{"compound": "Mg₂SnSiN₄", "space_group": "Cm", "system": "superlattice, 1/1 stacking", "method": "PET-OMAD-S+D3(BJ) (machine-learned potential)", "compression modulus [GPa]": 149}
{"compound": "Na₂SrSeS", "space_group": "P3̄m1", "system": "superlattice, 4/4 stacking", "method": "HSE06", "calculated band-gap energy [eV]": 3.38}
{"compound": "In₂O₃ (indium oxide)", "space_group": "P3̄m1", "method": "r²SCAN", "formation energy per atom [eV atom⁻¹]": -1.71, "experiment": "In2O3 (Ia-3): formation enthalpy -925.8 kJ/mol, or -1.919 eV/atom (298 K, Kubaschewski thermochemical tables)"}
{"compound": "ReMoS₂SeTe", "space_group": "P3m1", "system": "superlattice, 1/1 stacking", "method": "rev-vdW-DF2", "formation energy per atom [eV atom⁻¹]": -0.47}